Computed values

r2SCAN meta-GGA predicts that Y4Mg3Si2 [P2/m] has a rigidity modulus of 33 GPa and a tensile modulus of 82 GPa.

r2SCAN meta-GGA predicts that Mg<sub>2</sub>Ru<sub>3</sub>Al<sub>2</sub> [I4/mmm, tetragonal] has a bulk modulus K of 111 GPa.

r2SCAN meta-GGA predicts that Zr9Ta7N24 [R-3] has a rigidity modulus of 112 GPa and a tensile modulus of 293 GPa.

r2SCAN meta-GGA gives a He<sub>i</sub> center in ordered ScSe<sub>0.2</sub>S<sub>0.8</sub> [R-3m, rhombohedral] a binding energy of a single interstitial He atom of -2.25 eV, an effective volume of one added helium atom of 8.3 Å³ and a net cell magnetic moment change ΔM for one added He atom of 0.00 Bohr magnetons.

r2SCAN meta-GGA predicts that ZnAl<sub>3</sub>SnAs<sub>5</sub> [C222, orthorhombic] has a theoretical density of 4.45 g/cm^3, an energy above the lowest-energy combination of other phases of 38 meV atom⁻¹ and an atomization energy per atom of 3.43 eV atom⁻¹.

r2SCAN meta-GGA gives W<sub>8</sub>Al [I4/mmm, tetragonal] a bulk modulus K of 284 GPa.

r2SCAN meta-GGA predicts that CuGaTeS [Cc, monoclinic] has a theoretical density of 5.38 g/cm^3, an energy above the lowest-energy combination of other phases of 40 meV atom⁻¹ and an atomization energy per atom of 3.47 eV atom⁻¹.

r2SCAN meta-GGA predicts that Ac<sub>3</sub>SiN<sub>4</sub>F [I4/mcm, tetragonal] has an E<sub>form</sub> of -1.86 eV atom⁻¹.

r2SCAN+rVV10 predicts that a La<sub>3</sub>O<sub>3</sub>(OH)Se(0001) slab [R-3m, rhombohedral] has an ionization energy (IE) calculated with a semilocal XC functional of 3.00 eV and an EA (semi-local DFT) of 0.25 eV.

r2SCAN meta-GGA predicts that a MnGa<sub>2</sub>(1-10) slab [P-1, triclinic] has a workfunction of 4.17 eV.

r2SCAN meta-GGA predicts that Sc<sub>2</sub>Ni<sub>2</sub>In [P4/mbm, tetragonal] has a theoretical density of 6.33 g/cm^3, an energy above the lowest-energy combination of other phases of 14 meV atom⁻¹, an atomization energy per atom of 4.48 eV atom⁻¹ and a total DOS at the Fermi energy of 0.53 per eV per atom.

r2SCAN meta-GGA gives GaReO<sub>5</sub> [P2<sub>1</sub>2<sub>1</sub>2<sub>1</sub>, orthorhombic] a rigidity modulus of 9 GPa and a tensile modulus of 19 GPa.

r2SCAN meta-GGA gives a Ti<sub>3</sub>TaC<sub>4</sub>(100) slab [Pm-3m, cubic] (slab: large) a meta-GGA (r2SCAN) adsorption energy for *H of -0.36 eV.

r2SCAN meta-GGA gives calcite-type GaBO<sub>3</sub> an atomic volume of 8.6 A^3/atom. Experiment gives it a volume of 8.53 Å³/atom (100 K, diffraction).

r2SCAN meta-GGA gives ZrGeO4 [I41/a] an ε<sub>elec</sub> from r2SCAN of 4.54.

r2SCAN meta-GGA gives HfZr<sub>3</sub>C<sub>3</sub> [Pm-3m, cubic] an E<sub>form</sub> of -0.82 eV atom⁻¹.

r2SCAN meta-GGA predicts that Ba<sub>3</sub>Y<sub>2</sub>Hf<sub>2</sub>Si<sub>16</sub>N<sub>28</sub> [P3m1, trigonal] has a net magnetization of 0.00 Bohr magnetons per atom.

r2SCAN meta-GGA predicts that TaW<sub>4</sub> [I4/m, tetragonal] has an atomic volume of 16.2 A^3/atom.

r2SCAN meta-GGA predicts that the (10-10) surface of ZnBe2S3 [P61] has an ionization potential (IP) of 6.56 eV.

r2SCAN+rVV10 gives Na<sub>2</sub>Ba<sub>5</sub>Pt<sub>4</sub>Zn<sub>4</sub>C<sub>12</sub> [P-3m1, trigonal] (spin-paired calculation) an E<sub>form</sub> of -0.35 eV atom⁻¹.

r2SCAN meta-GGA predicts that SrLa<sub>3</sub>CoTi<sub>3</sub>O<sub>12</sub> [P1, triclinic] has a bulk modulus K of 174 GPa.

r2SCAN meta-GGA predicts that SrCu<sub>2</sub>SiO<sub>4</sub> [I-42m, tetragonal] has an atomic volume of 11.9 A^3/atom.

r2SCAN meta-GGA predicts that CsZr<sub>2</sub>N<sub>3</sub> [P-6m2, hexagonal] has a theoretical density of 6.26 g/cm^3, an energy above the lowest-energy combination of other phases of 88 meV atom⁻¹ and an atomization energy per atom of 5.74 eV atom⁻¹.

r2SCAN+U predicts that Co<sub>2</sub>O<sub>3</sub> [Fddd, orthorhombic] has an atomic volume of 9.2 A^3/atom.

r2SCAN+rVV10 gives La2BiTaO7 [Cmcm] an E<sub>form</sub> of -3.07 eV atom⁻¹.

r2SCAN meta-GGA predicts that Sc<sub>2</sub>CoNi<sub>2</sub>Si [Amm2, orthorhombic] has an atomic volume of 13.6 A^3/atom.

r2SCAN meta-GGA predicts that L12 MgAl<sub>3</sub> has a theoretical density of 2.53 g/cm^3, an energy above the lowest-energy combination of other phases of 18 meV atom⁻¹, an atomization energy per atom of 3.11 eV atom⁻¹ and a total DOS at the Fermi energy of 0.33 per eV per atom.

r2SCAN meta-GGA predicts that the (112) surface of ScTaAl2 [I4/mmm] has a surface energy γ of 1.78 J/m².

r2SCAN meta-GGA gives La17ScZn18Si18 [P-62m] (remark: the magnetic order is undecided) a net magnetization of 0.04 Bohr magnetons per atom.

the study of doping limits (r2SCAN, against HSE06's band edges) predicts that ZnSn(BO<sub>3</sub>)<sub>2</sub> [R-3, rhombohedral] has a Fermi-level limit for hole doping, measured upward from the top of the valence band of 1.93 eV and an n-type doping limit below the conduction band minimum of 0.67 eV.

r2SCANh gives Ag<sub>16</sub>Cd<sub>8</sub>Ge<sub>7</sub>RuS<sub>32</sub> [P1, triclinic] a calculated band gap of 1.25 eV.

r2SCAN meta-GGA gives Pb<sub>2</sub>Ta<sub>2</sub>O<sub>7</sub> [R-3m, rhombohedral] a calculated band gap of 3.08 eV.